Compound	Symmetry	Method	Computed Eg [eV]	lab value
Na3BiO4	P2/c	DFT-HSE06	2.6	band gap 2.61 eV (monoclinic, powder)
MnGa3	Pm-3m	DFT-r2SCAN	0.0	-
LiCaP	P-6m2	DFT-HSE06	1.0	-
AgBiSBr2	Cmcm	DFT-HSE06	1.4	-
Sc2NbNi9	P63/mmc	DFT-r2SCAN	0.0	-
SrO3	Aea2	DFT-HSE06	4.5	-
Mn(SeO3)2	P21/c	r2SCAN+U	2.0	-
BiInO4	Cmmm	DFT-HSE06	0.8	-